PBEsol gives tetragonal Pb2ZrSnO6 (#87) (external pressure of 4 GPa) a m_e* of 0.30 m_0.
PET-MAD-S 1.6 (machine-learned potential) gives tetragonal ScInN2 (#123) (+0.5% uniaxial deformation along [110]) a V/N of 12.0 A^3/atom.
PBE predicts that rock-salt TaC (Fm-3m) (+1.5% uniaxial strain along [111]) has a Fermi-level density of states of 0.323 states/eV per atom, a mean magnitude of the group velocity on the Fermi surface of 9.506 10⁵ m/s and a uniaxial stress σ (positive in tension) of 6.370 GPa.
HSE06 predicts that monoclinic Sn8S3Se5 (#12) (remark: doubtful: the step to a band edge, which was taken from another method's bands, may not hold here) has a calculated energy gap of 0.00 eV.
r2SCAN predicts that trigonal AlGaN2 (#156) (biaxially strained by -2% in the (11-20) plane) has a lowest q = 0 optical phonon frequency ν_opt (minus sign if imaginary) of 189.2 cm⁻¹.
HSEsol gives trigonal WMoSe2Te2 (#156) a calculated energy gap of 0.96 eV.
SevenNet-l3i5+D3(BJ) (machine-learned potential) predicts that orthorhombic ZrGeO4 (#65) has a heat of formation of -2.46 eV/atom.
PBEsol gives cubic CaCu3Sn4O12 (#204) (keeping the CaCu3Ru4O12 lattice) a maximum local spin moment of 0.580 Bohr magnetons.
LDA gives BaSrZr2O6 (P4/mmm) (at 12 GPa) a V/N of 13.3 A^3/atom.
rVV10 predicts that orthorhombic GaB3N2As2 (#25) has a V/N of 14.7 A^3/atom.
r²SCAN+rVV10 predicts that rhombohedral MgZnHf2O6 (#146) has a calculated E_g (direct) of 5.212 eV.
PBE predicts that trigonal PdTe2 (#164) (biaxially strained by -2% in the (0001) plane) has a V/N of 24.7 A^3/atom. In experiments on unstrained PdTe2 (P-3m1), the volume is 23.90 Å³/atom (113 K, diffraction).
rev-vdW-DF2 predicts that orthorhombic PbS (#63) has a heat of formation of -0.63 eV/atom. As measured, PbS (Fm-3m) has a formation enthalpy of -100.4 kJ/mol, or -0.5203 eV/atom (298 K).
PBEsol predicts that monoclinic Ba2BiTaO6 (#12) has a V/N of 15.5 A^3/atom.
PBE+D3(BJ) predicts that hexagonal InGaSSe (#187) (-1% uniaxial deformation along [1-100]) has a strain energy per atom of 0.606 meV per atom and a uniaxial stress σ (positive in tension) of -0.724 GPa.
PBEsol predicts that tetragonal Sr2TiRuO6 (#87) (-1.5% uniaxial deformation along [001]) has a D(E) averaged from about 0.2 eV below to about 0.2 eV above E_F of 0.306 states/eV per atom, a spin polarization near the Fermi level of -38.93 %, a maximum local spin moment of 1.275 Bohr magnetons, a strain energy per atom of 2.506 meV per atom and a uniaxial stress σ (positive in tension) of -4.254 GPa.
PBE predicts that orthorhombic Hf2ZrTiO8 (#21) (biaxially strained by +1.2% in the (001) plane) (remark: doubtful) has a hole eff. mass (directional harmonic avg.) of 2.050 m_0.
PBE predicts that tetragonal NaLi2CuTiSe4 (#111) has a V/N of 25.3 A^3/atom.
PBEsol gives orthorhombic HfZr2TiO8 (#21) (-1.6% uniaxial deformation along [001]) a cell length a of 5.604 angstrom, a b of 10.45 angstrom, a cell length c of 5.476 angstrom, a crystallographic density D_x of 5.560 g/cm3, a mean nearest-neighbour distance of 2.001 angstrom and a shortest bond length from Zr to its first coordination sphere of 2.027 angstrom.
PBE gives Si2CGe (P3m1) a cell length a of 3.460 angstrom, a cell length c of 23.76 angstrom, a crystallographic density D_x of 3.796 g/cm3, a mean nearest-neighbour distance of 2.068 angstrom, a shortest bond length from Si to its first coordination sphere of 1.899 angstrom and a largest Si–ligand distance in the first coordination shell of 2.372 angstrom.
HSE06 gives BiSbTe3 (R3m) (+1.5% uniaxial strain along [11-20]) a calculated E_g (direct) of 0.283 eV.
PBE gives monoclinic Cu3Al5 (#6) (-1% uniaxial deformation along [100]) a V/N of 14.4 A^3/atom.
PBE+D3(BJ) predicts that monoclinic HfPtS4 (#10) (+2% uniaxial deformation along [100]) (remark: without LO-TO splitting) has a highest Γ-point phonon frequency of 345 cm⁻¹.
optB86b-vdW gives orthorhombic GeSiSb2Cl2 (#25) (keeping the GeSiBi2Cl2 lattice) a D(E) averaged from about 0.2 eV below to about 0.2 eV above E_F of 0.361 states/eV per atom.